Calculated properties

Calculations on tetragonal PbWO4 with DFT (r2SCAN) yield a computed E_gap of 3.67 eV. Measurements on it find a band gap of 3.9 eV (scheelite).
With PBE+D3(BJ), we obtain for a sheet of Ga2TeSe (space group R3m) (3 layers) a computed E_gap of 0.57 eV. When GaTe0.5Se0.5 (alloy, monoclinic, C2/m) is measured, the band gap is 1.8 eV (nanostructure, photoluminescence).
With PBE+D3(BJ), we obtain for a free-standing 2D crystal of NbS2Cl2 (space group C2/m) (2 layers) a computed E_gap of 1.49 eV. Experimentally, bulk NbS2Cl2 (C2/m) has a band gap of 1.89 eV (single crystal, 298 K, indirect, optical absorption).
With rev-vdW-DF2, we obtain for CrSbS3 (space group P3m1) a computed E_gap of 0.00 eV. Measurements on CrSbS3 (Pnma) find a band gap of 0.9 eV (resistivity against temperature).
Calculations on a thin (010)-oriented layer of Fe3Co (about 8 Å thick ({110} on the underlying cubic axes)) with DFT (PBE) yield a computed E_gap of 0.00 eV.
With PW91, we obtain for ordered GaP0.2As0.4Sb0.4 (space group R3m) a computed E_gap of 0.00 eV.
With DFT (r2SCAN), we obtain for ordered ScTa0.5Nb0.5O4 (space group Immm) a computed E_gap of 2.74 eV.
With DFT (PBE), we obtain for cubic SrTiO3 (space group Pm-3m) a computed E_gap of 1.76 eV. In the lab, it shows a band gap of 3.2 eV (bulk).
With DFT (PBE), we obtain for ordered K0.5Na2.5AuO (space group I4/mmm) a computed E_gap of 0.87 eV.
Calculations on AuIn2(100) (space group P4/nmm) (3.5 Å film) with DFT (PBEsol) yield a computed E_gap of 0.00 eV. Experiment gives bulk AuIn2 (Fm-3m) a band gap of 0 eV (a metal, no gap).
With DFT (PBEsol), we obtain for L12-ordered Fe3Pt a computed E_gap of 0.00 eV.
Calculations on BN (space group P-6m2) with PBE0@PBE yield a computed E_gap of 6.37 eV. Experiment gives it an optical gap of 6.04 eV (deep-UV cryogenic micro-photoluminescence of the exciton).